Simulation summary

We ran GGA-PBEsol on O2 Pb1 (Pnma) and found that its cell volume per atom is 13.4 Å³/atom. Experimentally, O2 Pb1 (P42/mnm) has a volume of 13.88 Å³/atom (diffraction).
We ran PET-OMAD-S (machine-learned potential) on Ge1 Pd1 Pt1 (P4/nmm) and found that its formation energy from the elements is -0.49 eV/atom.
We ran HSE on the (100) surface of SrMg4Ga2 (Cmmm) (4.5 Å film) and found that its calculated band gap E_g is 0.00 eV.
We ran GGA-PBEsol on the Au1 Ba1 Sb1 Se3 (010) surface (P2₁/m) (film thickness 8.1 Å) and found that its VBM depth below vacuum is 4.87 eV.
When the Te_Se× defect (site 3 of 3) in Mg2 Se3 Te3 Zn4 (Cm) (36-atom supercell, referenced to the pure elements) is calculated with PET-MAD-S 1.6 (machine-learned potential), the formation energy E_f is 0.59 eV.
When a neutral Zn vacancy (site 2 of 3) in MgCd4Zn3O8 (P3m1) (48-atom cell, from the pure elements) is calculated with r²SCAN, the formation energy E_f is 5.57 eV.
We ran r2SCAN+rVV10 on a (100)-oriented surface of rammelsbergite (NiAs₂) (film thickness 4.7 Å) (remark: doubtful: it includes the strain energy of another functional's geometry) and found that its surface formation energy is 1.66 J m-2.
When a neutral Pt vacancy in PtSTe (P21/m) (24-atom cell, from the pure elements) is calculated with GGA-PBEsol, the formation energy E_f is 2.07 eV.
When the C1 F1 La1 N2 (100) surface (Cmcm) (film thickness 7.7 Å) is calculated with HSE, the calculated min. direct gap is 4.564 eV.
We ran GGA-PBEsol on the (100) surface of In2Ga3AsSb4 (Imm2) (6.6 Å film) and found that its surface formation energy is 0.52 J m-2.
When the Ba1 Cs2 I4 (001) surface (C2/m) (film thickness 9.3 Å) is calculated with HSE12, the calculated band gap E_g is 4.74 eV.
We ran PET-OMAD-S (machine-learned potential) on the Mo1 P2 (100) surface (Cmc2₁) (film thickness 7.8 Å) and found that its surface formation energy is 2.38 J m-2.
We ran r2SCAN0 on the Pb_Cu× defect in Cu1 F6 Pb1 (P-1) (supercell of 32 atoms) and found that its calculated HOMO-LUMO gap is 3.323 eV, its total spin magnetic moment of the cell is 3 Bohr magnetons and its maximum local spin moment is 0.892 Bohr magnetons.
When the rutile MgF₂ (110) surface (P4₂/mnm) (film thickness 13.1 Å) is calculated with GGA-PBEsol, the surface formation energy is 0.65 J m-2.
When a neutral Nb-on-Zr antisite (site 4 of 4) in Zr4TiNbN6 (P3m1) (48-atom cell, from the pure elements) is calculated with r²SCAN (remark: doubtful: the cells may differ in a second way, such as a distortion that only some of them made, so their differences needn't come from the stated change), the formation energy E_f is 1.37 eV.
We ran r2SCAN+SOC on the Ag1 Sc1 Te2 (001) surface (P-42₁m) (film thickness 13.7 Å) (remark: doubtful: it includes the strain energy of another functional's geometry) and found that its surface formation energy is 0.32 J m-2.
When orthorhombic GdScO₃ is calculated with SCAN+rVV10, the maximum local spin moment is 6.836 Bohr magnetons.
We ran r²SCAN on the Ga1 Nb1 (001) surface (I4₁/amd) (film thickness 4.9 Å) and found that its near-Fermi-level density of states (DOS, window half-width ≈ 0.2 eV) is 0.335 states/eV per atom.
We ran HSE on Bi3 Ir4 Sb1 Se4 (R3) and found that its formation energy from the elements is -0.49 eV/atom.
We ran LDA on the Al1 Nb1 O7 Sc2 (010) surface (Cm) (film thickness 13.3 Å) and found that its electron affinity (EA) is 2.72 eV.
When the Va_V× defect in Hf1 P1 V2 (Cmcm) (supercell of 24 atoms) is calculated with r²SCAN, the near-Fermi-level density of states (DOS, window half-width ≈ 0.4 eV) is 0.677 states/eV per atom.
We ran GGA-PBEsol on In substituting for Fe in L12 Fe3Pt (Pm-3m) (1 in 24) and found that its lattice parameter a is 3.694 Å, its average of the 12 shortest interatomic distances from the doping site is 2.701 Å and its atomic volume change ΔΩ/Ω_0 is 1.715 %.
When the Au2 In1 Ni1 (100) surface (I4/mmm) (film thickness 6.1 Å) is calculated with r²SCAN, the calculated band gap E_g is 0.00 eV.
We ran r²SCAN on Pb substituting for In (site 1 of 2) in Ca2In3 (Fdd2) (1 in 18) and found that its near-Fermi-level density of states (DOS, window half-width ≈ 0.4 eV) is 0.402 states/eV per atom.
We ran HSE03 on the Y_Am defect in a sheet of Am1 Br1 O1 (12.5% Y doping) and found that its total spin magnetic moment of the cell is 42 Bohr magnetons and its maximum local spin moment is 5.356 Bohr magnetons.
When Mn1 Ni1 S2 Se2 (Cm) is calculated with GAM, the net magnetization is 0.47 Bohr magnetons per atom.
We ran r²SCAN on the Oᵢ× defect in Hf4 O1 (Pm-3m) (40-atom host supercell, Hf-rich regime) and found that its formation energy E_f is 0.41 eV.
When Ni1 Si4 Ti2 Zr1 (Pm) is calculated with GGA-PBEsol, the formation energy from the elements is -0.66 eV/atom.
We ran LDA on the C2 Sb1 Sn1 Zr4 (11-20) surface (P-6m2) (film thickness 5.1 Å) (remark: doubtful) and found that its near-Fermi-level density of states (DOS, window half-width ≈ 0.2 eV) is 0.634 states/eV per atom.
We ran r2SCAN+rVV10 on a 2D form of Nb2 Pt1 S6 (C2/m) (1-layer slab) (remark: doubtful: it includes the strain energy of another functional's geometry) and found that its formation energy from the elements is -0.94 eV/atom.
We ran rev-vdW-DF2 on Co1 Mn1 S2 (P-4m2) and found that its cell volume per atom is 16.1 Å³/atom.
We ran HSE12s on the ilmenite-type NaMnCl₃ (10-11) surface (film thickness 5.4 Å) and found that its electron affinity (EA) is 2.04 eV.